Calculated properties

r2SCAN+U predicts that Lu2CoTcO6 (space group P21/m) has a volume of 11.3 Å³/atom.
r2SCAN predicts that CsMnVO4 (space group F-43m, no. 216) has a volume of 21.6 Å³/atom.
r2SCAN gives Na3TlO2 (space group Pnma, no. 62) a volume of 17.0 Å³/atom. Experimentally, Na3TlO2 (Pnma) has a volume of 17.18 Å³/atom (diffraction).
PBE gives cubic Tl2SiF6 (space group Fm-3m, no. 225) a volume of 18.2 Å³/atom.
r2SCAN gives CaYMnGe2 (space group Cmcm, no. 63) a volume of 21.9 Å³/atom.
r2SCAN predicts that RaOs2O6 (space group Fd-3m, no. 227) has a volume of 14.3 Å³/atom.
r2SCAN gives CsKHg2F6 (space group P63/mmc) a volume of 19.8 Å³/atom.
r2SCAN+rVV10 predicts that PbAl(OH)2F3 (space group P-1) has a volume of 10.8 Å³/atom. In the lab, PbAl(OH)2F3 (P-1) shows a volume of 11.03 Å³/atom (diffraction).
r2SCAN gives Tl-1223 (TlBa2Ca2Cu3O9) a volume of 13.5 Å³/atom.
r2SCAN gives Sr2MnIrO6 (space group Cmc21, no. 36) a volume of 12.4 Å³/atom.
r2SCAN+rVV10 gives CsLaS2 (space group R3m, no. 160) a volume of 32.4 Å³/atom.
r2SCAN predicts that Co4MnSe4 (space group R3m, no. 160) has a volume of 20.1 Å³/atom.
r2SCAN gives NbCo2Zn (space group Fm-3m) a volume of 13.0 Å³/atom.
r2SCAN+rVV10 gives BiAuTe2 (space group P3m1, no. 156) a volume of 31.8 Å³/atom.
r2SCAN+U gives Sr2Fe4Cr2O11 (space group C2) a volume of 13.3 Å³/atom.
r2SCAN predicts that Li2CoGe3 (space group P63/mmc, no. 194) has a volume of 15.0 Å³/atom.
r2SCAN predicts that BPO4 (space group C2221, no. 20) has a volume of 10.2 Å³/atom. Measurements on BPO4 (P3121) find a volume of 9.48 Å³/atom (diffraction).
r2SCAN predicts that Cu2TlSb2 (space group I4/mmm, no. 139) has a volume of 23.0 Å³/atom.
r2SCAN predicts that Rh2MoO6 (space group P-31m, no. 162) has a volume of 10.4 Å³/atom. Measurements on Rh2MoO6 (P42/mnm) find a volume of 10.68 Å³/atom (diffraction).
r2SCAN predicts that IrAsP (space group P21/c, no. 14) has a volume of 16.5 Å³/atom.
PBE predicts that Cu(AsF6)F (space group Imma, no. 74) has a volume of 15.9 Å³/atom.
r2SCAN predicts that Sc3CoNi2Sb3 (space group P3m1, no. 156) has a volume of 18.7 Å³/atom.
r2SCAN+U+rVV10 gives CuVBr4 (space group P-1, no. 2) a volume of 24.9 Å³/atom.
r2SCAN gives KCo2Sn2 (space group I4/mmm) (no spin) a volume of 22.8 Å³/atom.
r2SCANh predicts that RbAgO2 (space group Cmcm, no. 63) has a volume of 21.0 Å³/atom.
r2SCAN gives CsAg2F6 (space group Aea2, no. 41) a volume of 17.0 Å³/atom.
r2SCAN+D4 gives IrSeI (space group P42/mmc, no. 131) a volume of 25.9 Å³/atom.
PBE gives RhPt4Ga2Si (space group Pbam) a volume of 14.9 Å³/atom.
vdW-DF-cx gives cubic K2SnBr6 (space group Fm-3m) a volume of 32.6 Å³/atom.
PBE gives LiAg3Te2 (space group P21, no. 4) a volume of 23.1 Å³/atom.
r2SCAN predicts that MnZnGe (space group P4/nmm, no. 129) has a volume of 15.6 Å³/atom.
r2SCAN predicts that Co2P (space group Fm-3m, no. 225) (spin-unpolarized) has a volume of 11.1 Å³/atom. When Co2P (Pnma) is measured, the volume is 10.92 Å³/atom (diffraction).